BaAsP2 (space group P-1)
functional: mBEEF
V/N: 26.6 Å³/atom

FeNi3P2 (space group C2/c)
functional: DFT-r2SCAN
V/N: 11.1 Å³/atom

NiTa2O6 (space group P42/mnm)
functional: DFT-HSE06
V/N: 11.3 Å³/atom
measured: volume = 11.33 Å³/atom (diffraction)

NbSe4 (space group P4/mcc)
functional: PET-OMat-S (machine-learned potential)
V/N: 22.8 Å³/atom

MgCdS2 (space group Cm)
functional: MACE-MPA-0+D3(BJ) (machine-learned potential)
V/N: 23.7 Å³/atom

Hf2ZrNi (space group Pnma)
functional: DFT-r2SCAN
V/N: 19.6 Å³/atom

Sr2Zn3 (space group Cmce)
functional: PET-MAD-S 1.6 (machine-learned potential)
V/N: 25.9 Å³/atom

BiSeBr (space group P63mc)
functional: r2SCAN+D3(BJ)
V/N: 31.7 Å³/atom

Rb2MoWBr12 (space group R-3m)
functional: PET-OMat-S (machine-learned potential)
V/N: 36.3 Å³/atom

Pd8Ag (space group C2/m)
functional: GFN1-xTB (tight binding)
V/N: 16.2 Å³/atom

KRbCd2F6 (space group Fm-3m)
functional: r2SCAN+D3(BJ)
V/N: 16.9 Å³/atom

Ca2Pd2Zn (space group C2/m)
functional: DFT-HSE06
V/N: 21.8 Å³/atom

LaAuAl (space group Imm2)
functional: DFT-r2SCAN
V/N: 23.7 Å³/atom

AgCrTe2 (space group R-3m)
functional: DFT-r2SCAN
V/N: 28.8 Å³/atom

FeCuAl (space group P4/nmm)
functional: DFT-PBEsol
V/N: 11.9 Å³/atom

Sc5PtAu4 (space group P4/mmm)
functional: PET-OMat-S (machine-learned potential)
V/N: 19.4 Å³/atom